Calculated properties

compound; symmetry; functional; lowest direct quasiparticle bandgap at the evGW₀ level [eV]; expt.
NbZrO4; C2/m; evGW0 from r²SCAN; 1.56; -
strontium magnesium tantalate; P-3m1; evGW0 from r²SCAN; 6.14; -
CdI2-type silicon disulfide; -; evGW0 from r²SCAN; 3.43; -
Sr2Mg(BO3)2; C2/m; evGW0 from r²SCAN; 8.30; optical gap = 7.21 eV (single crystal, UV cut-off edge in transmission)